Calculations on AuInSb2 (space group P4/mmm) with PBEsol (remark: doubtful) yield a mean Fermi velocity of 7.848 10⁵ m/s.

Calculations on La2NiAg (space group R3m) with r²SCAN+rVV10 yield a volume of 27 Å³/atom.

With HSE06, we obtain for CdHgZn2Te4 (space group Cm) a formation energy of -0.5 eV/atom.

Calculations on In2Ga2AlP5 (space group I-4m2) with SCAN+rVV10 yield a volume of 22 Å³/atom.

With PBEsol, we obtain for HfNi5 (space group Cmmm) (+1.5% equibiaxial strain in (100)) (remark: without LO-TO splitting) a highest zone-center phonon of 262 cm-1.

Calculations on α-TiCr2 (+3% equibiaxial strain in (001)) with LDA yield a computed band gap of 0.0 eV.

With r2SCAN, we obtain for CdZn3S4 (space group Amm2) (+1.6% biaxial strain in the (001) plane, other dimensions held) an energy relative to the unstrained cell of 5.067 meV/atom and a mean in-plane stress, positive in tension of 2.337 GPa.

Calculations on CaNi3Al2 (space group P6/mmm) with GAM yield a formation energy of -0.2 eV/atom.

With PBEsol, we obtain for MgZrTiO5 (space group Cmc2_1) a static dielectric constant of 22.

Calculations on Y2ZnSb4 (space group P-4m2) with PBEsol yield a bulk modulus of 67 GPa.

With HSE06, we obtain for MgAg2Al2 (space group C2/m) (+3.6% equibiaxial strain in (001)) a computed band gap of 0.0 eV.

With PBEsol, we obtain for SrLaNS (space group R3m) a long-wavelength refractive index (mean over directions) of 2.646.

With r²SCAN-L, we obtain for In2AlN3 (space group I-4m2) a volume of 14 Å³/atom.

Calculations on zinc-blende aluminum arsenide (space group F-43m) ((111) in-plane biaxial strain of +1%, no out-of-plane cell relaxation) with DD-r²SCANH yield a computed smallest direct gap of 2.901 eV. In experiments on unstrained AlAs (zincblende, F-43m), the smallest direct gap is 2.95 eV (300 K).

Calculations on CaY2SnO6 (space group R3) (+3% equibiaxial strain in (10-10)) with PBEsol yield a lowest optical phonon at the zone centre (negative if imaginary) of 137.5 cm⁻¹.

Calculations on yttrium dialuminide (space group P6/mmm) ((0001) in-plane biaxial strain of +2%, no out-of-plane cell relaxation) with HSE06 yield a computed band gap of 0.0 eV. As measured, unstrained YAl2 (Fd-3m) has a band gap of 0 eV (a metal, no gap).

With HSE06, we obtain for V2Ru3Ir3 (space group P-6m2) a density of states within about 0.2 eV of the Fermi level of 0.795 states/eV per atom.

With PBEsol+SOC, we obtain for ZrAu4 (space group I4/m) a density of states within about 0.2 eV of the Fermi level of 0.389 states/eV per atom.

Calculations on Sn2GeSe3 (space group P3m1) (+1.6% equibiaxial strain in (11-20)) with PBEsol yield a volume of 25 Å³/atom.

Calculations on ZnSn2O5 (space group Cmcm) with SCAN+rVV10 yield a computed smallest direct gap of 1.764 eV.

With PBEsol, we obtain for Cd8S7O (space group P3m1) a volume of 24 Å³/atom.

With PBEsol, we obtain for Sr2Au2PAs (space group P-6m2) an elastic constant C44 of 31.70 GPa, a Poisson's ratio (Hill average) of 0.264, a longitudinal speed of sound in a polycrystal of 3.843 km/s, a transverse speed of sound in a polycrystal of 2.178 km/s and an elastic Debye temperature of 252.6 K.

Calculations on HgTl2PbBr4 (space group C2/m) (-0.75% equibiaxial strain in (010)) with r2SCAN yield a longest distance from Tl to its first shell of neighbours of 3.511 Å and a strain normal to the (010) plane of 0.785 %.

Calculations on Ge2N2O (space group Cmc2_1) ([010] axis strained by +3%, remaining dimensions unchanged) with r2SCAN (remark: without LO-TO splitting) yield a highest zone-center phonon of 909 cm-1.

Calculations on ScTeH (space group P-6m2) with r2SCAN yield a hole mass (harmonic mean over directions) of 0.135 m_e.

Calculations on GaIn3As4 (space group P-3m1) (shear strain of +1.5% between the [1-100] and [0001] directions) with r2SCAN yield an energy relative to the unstrained cell of 0.319 meV/atom and a shear stress of 0.285 GPa.

Calculations on SnWO5 (space group Amm2) with MACE-MPA-0 (machine-learned potential) (remark: without LO-TO splitting) yield a highest zone-center phonon of 838 cm-1.

Calculations on MgCrTeO6 (space group P312) with r2SCAN yield a formation energy of -1.9 eV/atom.

Calculations on ZrAgAl2 (space group P4/mmm) with PBEsol yield a resistivity at 300 K of 13 μΩ cm.

Calculations on KInRuH6 (space group P312) with HSE06 (remark: doubtful) yield a hole mass (harmonic mean over directions) of 4.647 m_e.

Calculations on Ba3SeTe2 (space group Immm) with PBEsol yield a static dielectric constant of 14.

With LDA, we obtain for Co2NiSi3P6 (space group C2) (+2.4% biaxial strain in the (010) plane) a density of states within about 0.4 eV of the Fermi level of 0.475 states/eV per atom, an energy relative to the unstrained cell of 8.100 meV/atom and a mean in-plane stress, positive in tension of 3.459 GPa.